PBEsol predicts that At3 Ca1 Na1 in #194 (pressure: 2 GPa) has a V/N of 40 Å³ per atom.
r2SCAN predicts that Al3 Ni5 in #65 has a V/N of 11 Å³ per atom.
PBEsol predicts that scandium digermanide (ScGe2) in #63 has a V/N of 18 Å³ per atom.
PBEsol gives Nb2 Ni1 in #140 (under biaxial strain of +0.8% in the (100) plane) a V/N of 15 Å³ per atom.
r2SCAN+D4 gives Cd2 S3 Te1 Zn2 in #160 (under biaxial strain of -1% in the (0001) plane) a V/N of 24 Å³ per atom.
rVV10 gives Se7 Ta1 Te1 W3 in #156 a V/N of 22 Å³ per atom.
vdW-DF3-opt2 predicts that La1 Mg2 Zn2 in #69 has a V/N of 22 Å³ per atom.
r2SCAN predicts that Cr5 Mo3 in #123 has a V/N of 13 Å³ per atom.
SevenNet-0 (machine-learned potential) predicts that Cd2 O4 Zr1 in #74 has a V/N of 15 Å³ per atom.
PBEsol gives Al4 Cu1 Pt1 Y2 in #38 a V/N of 18 Å³ per atom.
AM05+U gives Cd4 Se2 Te3 Zn1 in #160 a V/N of 31 Å³ per atom.
r2SCAN+D4 gives Br3 Te1 in #8 (pressure: 0.5 GPa) a V/N of 33 Å³ per atom.
r2SCAN+D3(BJ)-ATM gives Cd1 Hg1 Se3 Zn1 in #9 a V/N of 26 Å³ per atom.
SevenNet-l3i5 (machine-learned potential) predicts that Al1 Co1 Ir1 Ti1 in #216 has a V/N of 14 Å³ per atom.
PBEsol predicts that Cd2SiO4 in C2/m has a V/N of 11 Å³ per atom.
r2SCAN predicts that Rb2CsKAg4S4 in C2/m has a V/N of 27 Å³ per atom.
PET-MAD-S 1.6 (machine-learned potential) gives Co1 Rh1 V1 Zn1 in #119 (pressure: 20 GPa) a V/N of 12 Å³ per atom.
Experiment gives Ti (P63/mmc) a volume of 17.66 Å³/atom (diffraction). HSE06 gives omega-titanium a V/N of 17 Å³ per atom.
r2SCAN gives Mn2Fe3 in Fmmm (at 12 GPa) a V/N of 11 Å³ per atom.
PBEsol gives 2H-gallium(III) antimonide a V/N of 29 Å³ per atom.
SevenNet-l3i5+D3(BJ) (machine-learned potential) predicts that Be1 K3 Rb1 Sb2 in #160 has a V/N of 41 Å³ per atom.
PBEsol predicts that Ag3 O4 Sb1 in #218 has a V/N of 15 Å³ per atom.
Experiment gives unstrained Ba2 O9 V3 (P21) a volume of 14.70 Å³/atom (diffraction). HSE06 predicts that Ba2 O9 V3 in #4 (under biaxial strain of +1% in the (001) plane) has a V/N of 15 Å³ per atom.
AM05 gives Ba2 Br6 Sr1 in #189 a V/N of 32 Å³ per atom.